Calculated properties

monoclinic CrLaN3 (C2/c); MS2; V/N 15.6 Å3/atom
monoclinic Cs2Lu2O10Ti3 (C2/c); r2SCAN+U+rVV10; V/N 13.8 Å3/atom
monoclinic As4CuPt (P2_1/c); r2SCAN; V/N 17.9 Å3/atom
CaGe2As2 (R-3m); r2SCAN+rVV10; V/N 22.2 Å3/atom
orthorhombic La3O7Sb (Cmcm); r2SCAN; V/N 15.0 Å3/atom
trigonal Cd2Mg6O7Ti4 (P-3m1); r2SCAN; V/N 11.8 Å3/atom
orthorhombic Cd2F9H6N3Zn4 (Pmn2_1); HSE06; V/N 12.7 Å3/atom
cubic N8ReZr7 (Fm-3m); PBEsol; V/N 11.5 Å3/atom
orthorhombic Au38CsY18 (Fmm2); r2SCAN; V/N 22.1 Å3/atom
orthorhombic AlAs3Ca3 (Pnma); r2SCAN; V/N 24.6 Å3/atom
hexagonal BeHoSi (P-6m2); r2SCAN; V/N 17.2 Å3/atom
orthorhombic Br3HfNaO (Cmmm); r2SCAN; V/N 27.1 Å3/atom
tetragonal Ge5Pr2Ru3 (P4/mnc); r2SCAN; V/N 18.2 Å3/atom [lab value: volume = 17.77 Å³/atom (298 K, diffraction)]
orthorhombic BiCs4KO3Ta (Cmc2_1); r2SCAN+rVV10; V/N 38.1 Å3/atom
trigonal Bi4NiPd8Te6 (P3m1); r2SCAN; V/N 22.4 Å3/atom
trigonal S14SrZn13 (P3); r2SCANh; V/N 20.5 Å3/atom
rhombohedral Ca2N6Na2Th3 (R-3m); r2SCAN+rVV10; V/N 16.3 Å3/atom
CsLa3P2Se2 (R-3m); HSE06; V/N 31.7 Å3/atom
monoclinic BiRhSb (P2_1/c); r2SCAN+rVV10; V/N 23.2 Å3/atom
triclinic AlF32Ga6In8Mo (P1); r2SCAN; V/N 14.7 Å3/atom
Pt2HfIn (Fm-3m); PBEsol; V/N 17.5 Å3/atom
RbGaTe2 (I-42d); r2SCAN+rVV10; V/N 36.6 Å3/atom
hexagonal C7W8 (P-6m2); r2SCAN; V/N 11.0 Å3/atom
monoclinic BiH2LiO4 (C2/m); r2SCAN+D4; V/N 10.4 Å3/atom
orthorhombic Cd3In2Pd2 (Ibam); r2SCAN; V/N 19.6 Å3/atom
monoclinic hafnium pyroarsenate (C2); r2SCAN; V/N 14.1 Å3/atom
tetragonal BeO6Sb2 (P4_2/mnm); HSE06; V/N 10.2 Å3/atom
CdAs2O6 (P-31m); r2SCAN+rVV10; V/N 10.9 Å3/atom [lab value: volume = 10.91 Å³/atom (293 K, diffraction)]
hexagonal B30CrNb14 (P6/mmm), non-spin-polarized; r2SCAN; V/N 9.1 Å3/atom
tetragonal OSc2Y2 (P4/mmm); r2SCAN+rVV10; V/N 21.6 Å3/atom
tetragonal Lu5N17Si9 (P-42m); r2SCAN; V/N 12.3 Å3/atom
tetragonal CaHo2MgSe4 (I4/mmm); r2SCAN; V/N 23.2 Å3/atom